{"formula": "(11-20) InAl2As3 surface", "sg": "P3m1, #156", "case": "4.1 Å thin film", "xc": "HSE06@PBE", "computed minimum direct band gap [eV]": 2.651}
{"formula": "(11-20) wurtzite magnesium selenide surface", "case": "4.2 Å thin film", "xc": "PW91", "conduction band minimum below the vacuum level [eV]": 3.19}
{"formula": "MoAl2", "sg": "Cmmm", "xc": "PBE", "formation energy per atom [eV per atom]": -0.17}
{"formula": "CdHgSSe", "sg": "P3m1, #156", "xc": "PET-OMAD-S (machine-learned potential)", "highest Γ-point phonon frequency of the simulation cell [cm-1]": 261.3}
{"formula": "cesium monosilicide (CsSi)", "sg": "Cmcm, #63", "xc": "SCAN", "D(E) averaged from about 0.2 eV below to about 0.2 eV above EF [states/eV per atom]": 0.546, "mean magnitude of the group velocity on the Fermi surface [10⁵ m/s]": 3.374}
{"formula": "wurtzite MgO", "sg": "P63mc", "case": "(10-10) surface, 11.5 Å film", "xc": "rigid-ion Morse (force field)", "surface energy [J m-2]": 1.22, "experiment": "MgO (Fm-3m): mean surface energy 1 J/m² (298 K, in vacuum)"}
{"formula": "iron (Fe)", "case": "(111)-oriented slab, about 10 Å thick, with ruthenium in place of the outermost iron", "xc": "PBE", "remark": "doubtful", "E_vac − EF [eV]": 5.05}
{"formula": "Fe2Ni3", "sg": "Immm", "xc": "EAM (force field)", "lowest zone-center optical phonon frequency (negative if imaginary) [cm-1]": 65.08}
{"formula": "(110) Pb2SeTe surface", "sg": "P4mm, #99", "case": "12.7 Å thin film", "xc": "LDA", "VBM depth below vacuum [eV]": 4.83}
{"formula": "CsRbSnBr6", "sg": "F-43m", "xc": "PBEsol", "formation energy per atom [eV per atom]": -1.40}
{"formula": "TiSnW2S4Se4", "case": "sheet", "xc": "PBE", "⟨dNN⟩ [angstrom]": 2.487, "z_max − z_min of the atomic positions [angstrom]": 3.420, "a-axis length [angstrom]": 6.747, "lattice constant b [angstrom]": 12.26, "Ti–neighbour distance averaged over the 6 closest atoms [angstrom]": 2.544, "Sn–neighbour distance averaged over the 6 closest atoms [angstrom]": 2.667}
{"formula": "Co3Cu2", "sg": "P-3m1, #164", "xc": "PBEsol", "a-axis length [angstrom]": 2.471, "unit-cell parameter c [angstrom]": 20.27}
{"formula": "Ni7Si4", "sg": "P-6m2, #187", "xc": "revPBE", "remark": "doubtful: the average over energy may be far from the value at the Fermi level itself, and can even change the other way", "D(E) averaged from about 0.4 eV below to about 0.4 eV above EF [states/eV per atom]": 0.503}
{"formula": "BaSi", "sg": "Cmcm", "case": "(100) surface, 12.3 Å film", "xc": "r2SCAN+SOC", "D(E) averaged from about 0.2 eV below to about 0.2 eV above EF [states/eV per atom]": 0.559}
{"formula": "sodium magnesium fluoride (NaMgF3)", "sg": "Pnma, #62", "case": "neutral O at an interstitial site (O_i), supercell size: 40 atoms, reference: pure elements", "xc": "SevenNet-l3i5 (machine-learned potential)", "E_f [eV]": 3.47}
{"formula": "InGaSeTe", "sg": "R3m, #160", "case": "nanosheet, number of layers: 1", "xc": "PBE+D3", "computed Eg [eV]": 0.47}
{"formula": "tantalum nickel selenide (Ta2NiSe5)", "sg": "Cmcm, #63", "case": "nanosheet, 2-layer slab", "xc": "PBE+D3(BJ)", "⟨dNN⟩ [angstrom]": 2.468, "z_max − z_min of the atomic positions [angstrom]": 10.77, "mean layer spacing [angstrom]": 6.377}
{"formula": "Li9Si4", "sg": "P6_3/mmc, #194", "xc": "PBE", "D(E) averaged from about 0.4 eV below to about 0.4 eV above EF [states/eV per atom]": 0.202}
{"formula": "BaSrF2I2", "sg": "R-3m, #166", "case": "Rb substituting for Ba (RbBa), 1/4 substitution", "xc": "PBEsol", "remark": "doubtful: the moment doesn't fit the electron count, so bands are partly filled on this k-mesh", "M_tot per cell [μB]": 0.557, "maximum site-projected spin moment [μB]": 0.055}
{"formula": "R-niobia", "sg": "C2/m, #12", "xc": "PBE", "computed Eg [eV]": 2.30, "experiment": "Nb2O5 (phase not stated): band gap 3.48 eV"}
{"formula": "(001) PtSn4 surface", "sg": "Ccce, #68", "case": "9.6 Å thin film", "xc": "PBE", "E_vac − EF [eV]": 4.16, "experiment": "PtSn4 (orthorhombic PtSn4, Ccce): work function 4.7 eV (film, (010) face, photoemission secondary electron cut-off)"}
{"formula": "MnP-type nickel monosilicide", "sg": "Pnma, #62", "xc": "PBE", "cell volume per atom [Å^3/atom]": 12.3, "experiment": "volume 12.10 Å³/atom (diffraction)"}
{"formula": "(10-10) TiCrSb2 surface", "sg": "P-3m1, #164", "case": "3.5 Å thin film", "xc": "PET-OMat-S (machine-learned potential)", "surface energy [J m-2]": 0.94}
{"formula": "(110) Ru2CoNi surface", "sg": "Pmmm, #47", "case": "6.3 Å thin film", "xc": "PBE", "D(E) averaged from about 0.2 eV below to about 0.2 eV above EF [states/eV per atom]": 1.259, "spin polarisation in the vicinity of the Fermi level [%]": 3.53, "maximum site-projected spin moment [μB]": 1.257}